Simulation summary

Task: estimate the PET-MAD-S 1.6 (machine-learned potential) result for the rock-salt BaS (001) surface (12.9 Å film).
Answer: surface energy 0.38 J/m2

Task: estimate the PBE result for the Ca3Cu2O4Cl2 (101) surface (I4/mmm) (3.8 Å film).
Answer: density of states within about 0.2 eV of the Fermi level 0.319 states/eV per atom

Q: What does PBEsol give for the (100) surface of stishovite (SiO2) (4.2 Å film)?
A: The calculated band gap is 4.49 eV.
Experimentally, bulk SiO2 (P42/mnm) has an optical gap of 8.75 eV (single crystal, 290 K, optical absorption threshold).

Q: What does LDA give for Al2NP (R3m) (under -1.5% of biaxial strain in the (0001) plane (on the ordered crystal's own axes))?
A: The calculated gap between filled and empty levels is 0.000 eV.

Task: estimate the HSE06 result for the InGaAlAs3 (11-20) surface (P3m1) (6.2 Å film).
Answer: electron affinity 4.52 eV

Task: estimate the PBE result for a Te_{Br} center in vacancy-ordered double perovskite Rb2SnBr6 (Fm-3m) (16.7% Te).
Answer: net spin moment of the cell 1 μB and largest spin moment on one atom 0.352 μB

Q: What does PBE give for a neutral Mg-on-Ge antisite in Mg2TiGeO6 (R3) (40-atom cell, from the pure elements)?
A: The defect formation energy is 1.99 eV.

Q: What does PBEsol give for a V_{O} (q = 0) center (3-fold site) in monoclinic ZrO2 (P2_1/c) (24-atom cell, O-rich)?
A: The defect formation energy is 6.29 eV.

Q: What does PBEsol give for the Mg3ZnCd2Te6 (010) surface (Cm) (20.4 Å film)?
A: The ionization energy is 5.51 eV.

Task: estimate the r²SCAN result for Ga substituting for Ge (site 2 of 2) in PtPdGeSi (Pm) (12.5% Ga).
Answer: density of states within about 0.4 eV of the Fermi level 0.256 states/eV per atom

Task: estimate the HSEsol result for Na4Li2MnBrCl7 (Pmm2) (far pair).
Answer: calculated widest gap near the Fermi level 5.005 eV, calculated gap between filled and empty levels 5.005 eV, net spin moment of the cell 10 μB and largest spin moment on one atom 4.494 μB

Q: What does PBE give for AgPt (P4/mmm) (remark: doubtful)?
A: The density of states within about 0.4 eV of the Fermi level is 0.661 states/eV per atom.

Q: What does PBE give for the Ag4GeCS6 (010) surface (Cm) (5.9 Å film)?
A: The surface energy is 0.09 J/m2.

Task: estimate the r²SCAN result for the ScTaO4 (100) surface (Cmmm) (13.3 Å film).
Answer: surface energy 1.92 J/m2

Task: estimate the PBEsol result for a sheet of WMo2S6 (Cm) (1 layer).
Answer: ionization energy 5.95 eV

Task: estimate the PET-OMat-S (machine-learned potential) result for the rock-salt ZrN (001) surface (9.1 Å film).
Answer: surface energy 1.16 J/m2

Task: estimate the PBEsol result for the LaCuOTe (100) surface (P4/nmm) (10.3 Å film).
Answer: electron affinity 2.08 eV

Task: estimate the PBE result for WMoO4 (Cm).
Answer: hole mass (harmonic mean over directions) 0.486 m_e

Task: estimate the PBE result for the rock-salt ScN (001) surface (6.8 Å film).
Answer: surface energy 1.19 J/m2

Task: estimate the PBEsol result for AgCuCd (Imma).
Answer: lattice constant a 4.983 Å, lattice constant b 5.497 Å, lattice constant c 7.178 Å, density 9.591 g/cm³, mean distance to the nearest neighbour 2.665 Å and mean distance from Cd to its 16 nearest neighbours 3.076 Å

Task: estimate the PBE result for a V_{Rh} (q = 0) center in Zr2MoRh3 (R-3m) (24-atom cell).
Answer: density of states within about 0.4 eV of the Fermi level 1.005 states/eV per atom

Q: What does PW91 give for the (110) surface of Au (Im-3m) (4.6 Å film)?
A: The density of states within about 0.2 eV of the Fermi level is 0.310 states/eV per atom.

Task: estimate the SCAN result for LiB2C4 (Cmmm).
Answer: density of states within about 0.4 eV of the Fermi level 0.165 states/eV per atom

Task: estimate the HSE06 result for the Mg2SnSiN4 (100) surface (I-4) (9.4 Å film).
Answer: electron affinity 5.09 eV